Computed values

Formula  Symmetry  Case  expt.  Method  Remark  Formation energy per atom [eV atom⁻¹]
CsAu3S2  P-3m1  -  -  PET-OMAD-S (machine-learned potential)  -  -0.45
Gd2Co3Ga9 intermetallic  Cmcm  -  -  PBE+U  -  -0.46
CuIn2Sn2 intermetallic  I4/mmm  -  -  DFT (PBEsol)  -  0.04
titanium niobium nitride TiNbN2  C2/m  -  -  DFT (PBEsol)  -  -1.80
zirconium tin sulfide ZrSnS4  P3m1  -  -  MACE-MPA-0+D3(BJ) (machine-learned potential)  -  -1.09
Ge2SiN4  P2_1/m  -  -  r2SCAN meta-GGA  doubtful: it includes the strain energy of another functional's geometry  -0.56
Hg2PF  R3m  -  -  DFT (PBEsol)  -  -0.36
vanadium molybdenum selenide VMoSe4  P2_1/m  -  -  DFT (PBE)  doubtful: it includes the strain energy of another functional's geometry  -0.60
tungsten rhenium sulfide WReS4  P-6m2  -  -  rev-vdW-DF2  -  -0.67
Ga3Al2P3As2  R3m  -  -  SCAN  doubtful: it includes the strain energy of another functional's geometry  -0.52
2H-Si0.5Ge0.5  -  -  -  DFT (PBEsol)  -  0.04
BaCaTi2O6  P4mm  -  -  DFT (PBE)  -  -3.10
Hg3SSeTe  Imm2  -  -  LAK  doubtful: it includes the strain energy of another functional's geometry  0.17
WSiO4  I-4m2  -  -  DFT (PBE)  -  -2.04
PbSi5N8  Pm  -  -  PET-OMAD-S (machine-learned potential)  -  -0.74
silver aluminum gallium selenide Ag2AlGaSe4  I-4  -  -  r2SCAN meta-GGA  -  -0.64
Nb2Al2CN3  Cmmm  -  -  DFT (PBEsol)  -  -0.86
14H-SiC  -  -  SiC (phase not stated): formation enthalpy = -66.2 kJ/mol (298 K)  r2SCAN meta-GGA  doubtful: it includes the strain energy of another functional's geometry  -0.36
vanadium manganese boride VMnB4  Pmmm  -  -  DFT-LDA  doubtful: it includes the strain energy of another functional's geometry  -0.50
ordered FeSe0.5Te0.5  -  nanosheet  -  MACE-MPA-0 (machine-learned potential)  -  -0.15
Bi2O3  P-4b2  -  Bi2O3 (P21/c): formation enthalpy = -570.7 kJ/mol (298 K, Kubaschewski thermochemical tables)  DFT (PBEsol)  -  -0.97
D022 Mn3Ga  I4/mmm  -  -  DFT (PBE)  -  -0.12
In4C2Ge  R3m  -  -  DFT-LDA  -  0.84
Si5C3Ge2  R3m  -  -  PW91  doubtful: it includes the strain energy of another functional's geometry  0.30